Measurements on unstrained TaPd3 (I4/mmm) find a volume of 15.01 Å³/atom (diffraction). Within r2SCAN, TiAl3-type TaPd3 (+3.6% uniaxial strain parallel to [100]) is found to have a mean atomic volume of 15.3 Å³/atom.
Within PBEsol, Sc4ZrTiIn6 (#139) (remark: without LO-TO splitting) is found to have a highest phonon wavenumber at q = 0 (without LO–TO splitting) of 249 cm^-1.
Al2TeSe (#187) was studied in LDA, where its formation energy equals -0.51 eV atom⁻¹.
Within SevenNet-l3i5 (machine-learned potential), Cs2AuCl (#123) is found to have a bulk modulus B of 12 GPa.
Within LAK, KMg3ZnPAs2 (#25) (remark: doubtful) is found to have a reciprocal of the direction-averaged inverse hole effective mass of 0.666 m₀.
Measurements on AlN (P63mc) at ambient pressure find a volume of 10.43 Å³/atom (diffraction). AlN (F-43m) (at 16 GPa) was studied in LDA, where its mean atomic volume equals 9.6 Å³/atom.
Within HSE12s, Co3Ag2Cu3 (P3m1) (remark: doubtful: the cell isn't fully relaxed) is found to have a calculated band-gap energy of 0.00 eV.
Sn2Si2Ge (#160) was studied in r2SCAN, where its near-Fermi-level density of states (DOS, window half-width ≈ 0.2 eV) equals 0.026 states/eV per atom.
BaAl2S4 (#97) was studied in SG4 (remark: doubtful), where its effective mass of electrons equals 0.60 m₀.
LuSc3C2Cl4 (#6) was studied in r2SCAN+D3(BJ) (remark: doubtful), where its effective mass of electrons equals 0.60 m₀.
Within PBEsol, Al6PSb5 (#156) is found to have a bulk modulus B of 57 GPa.
Mg2ZnO3 (#139) (-0.8% uniaxial strain parallel to [001]) was studied in AM05, where its mean atomic volume equals 9.6 Å³/atom.
Al4PAs2Sb (#82) was studied in PET-OMAD-S (machine-learned potential), where its mean atomic volume equals 23.6 Å³/atom.
Within HSE06, Hf2NbIrO8 (Cmm2) is found to have a calculated band-gap energy of 1.95 eV.
HfPtGe (#186) was studied in PET-MAD-S 1.6 (machine-learned potential), where its Hill-averaged shear modulus GH equals 53.51 GPa, its VRH Young's modulus equals 143.8 GPa, its energy difference ΔE with respect to the F-43m phase equals 80.41 meV/atom, its ν_VRH equals 0.344, its longitudinal acoustic velocity (polycrystalline average) equals 4.008 km/s and its speed of sound (shear waves, polycrystal) equals 1.956 km/s.
Within r2SCAN+D4, Ba3SiO5 (P-43m) is found to have an effective mass of electrons of 0.43 m₀.
Within r2SCAN, Li2BaCaAs2 (#164) is found to have an effective mass of electrons of 0.46 m₀.
Ga4AsP3 (#215) was studied in r2SCAN+D3(BJ), where its mean atomic volume equals 20.8 Å³/atom.
Within HSE06, K2HgSnSSe3 (#8) is found to have a calculated band-gap energy of 1.49 eV.
ScPtNiGa (#187) was studied in TM, where its near-Fermi-level density of states (DOS, window half-width ≈ 0.2 eV) equals 0.669 states/eV per atom.
Within r2SCAN+D3(BJ)-ATM, SrCa3S4 (Cmmm) is found to have a mean atomic volume of 23.9 Å³/atom.
Within PBEsol, NaScAg2Cl6 (#146) (ε_biax = -0.75% in the (0001) plane) is found to have an E_strain of 0.342 meV/atom and an average in-plane stress (tensile positive) of -0.314 GPa.
Within SevenNet-0 (machine-learned potential), CuTeF6 (Fm-3m) is found to have a mean atomic volume of 17.3 Å³/atom.
Within PBEsol, La2Ni (#140) is found to have a ρλ along the c-axis of 13.22 10⁻¹⁶ Ω m².
Within PBEsol+DMFT, YTiCu (P4/nmm) is found to have a largest long-lived d-shell local moment in the paramagnetic state of 0.307 μ_B, a maximum short-time (τ = 0) d-shell moment of 1.703 μ_B and a ratio of the quasiparticle effective mass to the band mass of 1.244.
SrCa2O3 (#164) was studied in PBEsol, where its calculated band-gap energy equals 3.29 eV.
ThGeSe (I4/mmm) was studied in rMS-RPBEl, where its near-Fermi-level density of states (DOS, window half-width ≈ 0.4 eV) equals 0.215 states/eV per atom.
Within PBEsol+SOC, TiCrRu5Ir (#38) is found to have a near-Fermi-level density of states (DOS, window half-width ≈ 0.4 eV) of 1.052 states/eV per atom.
Experiment gives LaSF (P4/nmm) a band gap of 2.8 eV (optical absorption edge). LaSF (#187) was studied in HSE06, where its calculated band-gap energy equals 2.56 eV.
Within PBEsol, RbCsIn2Se4 (#187) (with the lattice vectors of RbCsSc2Se4) is found to have a lowest optical-branch frequency at the BZ center (negative for an imaginary mode) of 33.80 cm^-1, an orientationally averaged electronic relative permittivity εr,∞ of 6.998 and a polarization-averaged long-wavelength refractive index of 2.645.
In experiments on Hf3Te2 (I4/mmm), a = 3.684, c = 17.901 Å (cell quoted from ICSD entry 75936). Hf3Te2 (#139) was studied in r2SCAN+D3(BJ), where its cell length a equals 3.682 Å, its lattice constant c equals 18.21 Å, its ρ equals 10.64 g/cc, its mean NN distance equals 2.937 Å, its distance from tellurium to the closest atom in its first coordination shell equals 2.917 Å and its longest Te–neighbour distance in the first coordination sphere equals 3.018 Å.
Within r2SCAN, Li4Hf2ZnIn5 (#139) is found to have a mean atomic volume of 18.7 Å³/atom.